{"compound": "MoSSe", "space_group": "P-6m2, #187", "method": "r2SCAN+D3(BJ)", "length of lattice vector a [Å]": 3.233, "lattice parameter c [Å]": 25.33}
{"compound": "bridgmanite (MgSiO3)", "space_group": "Pnma", "system": "(001) surface, 4.7 Å film", "method": "DFT (LDA)", "nearest-neighbor distance averaged over all atoms [Å]": 1.762, "separation of the film's two opposite outermost atomic planes [Å]": 4.034, "minimum interatomic distance [Å]": 1.646}
{"compound": "defect chalcopyrite CdIn₂Te₄", "method": "PET-OMat-S+D3(BJ) (machine-learned potential)", "average volume per atom [Å^3/atom]": 34.8, "observed": "volume = 34.10 Å³/atom (diffraction)"}
{"compound": "3R-CuInO₂", "system": "Sn_In, x_Sn = 14.3%", "method": "DFT (PBEsol)", "length of lattice vector a [Å]": 3.317, "lattice parameter c [Å]": 17.39, "mean dopant-site bond length (CN = 6) [Å]": 2.120, "ΔV/V (per-atom volumes) [%]": 0.927}